- BiZnBr (Cmcm): rVV10 mean atomic volume 32.3 Å^3/atom
- SRO (Imma): DFT-HSE06 mean atomic volume 12.0 Å^3/atom [measured: SrRuO3 (Pnma): volume 12.08 Å³/atom (diffraction)]
- ZnTe (F-43m): DFT-r2SCAN mean atomic volume 28.6 Å^3/atom [measured: volume 28.22 Å³/atom (diffraction)]
- In6N5As (P31m): DFT-PBEsol mean atomic volume 17.1 Å^3/atom
- cupric oxide (P3m1): DFT-r2SCAN mean atomic volume 11.1 Å^3/atom [measured: CuO (C2/c): volume 9.85 Å³/atom (diffraction)]
- Sn3Si2Ge (Imm2): DFT (LDA) mean atomic volume 26.1 Å^3/atom
- CoTiGe (P-6m2): DFT-r2SCAN mean atomic volume 13.6 Å^3/atom
- NiPd2IrGe2 (P-4m2): GAM mean atomic volume 14.7 Å^3/atom
- ordered ZnS0.75Se0.25 (P-4m2): DFT-PBEsol mean atomic volume 20.0 Å^3/atom
- NiAlIn (F-43m): HISS mean atomic volume 17.1 Å^3/atom
- K3OI (P4/mmm): PET-OMAD-S+D3(BJ) (machine-learned potential) mean atomic volume 27.3 Å^3/atom [measured: K3OI (Pm-3m): volume 29.49 Å³/atom (diffraction)]
- AlPtRuMo5 (Pmm2): DFT-PBEsol mean atomic volume 14.9 Å^3/atom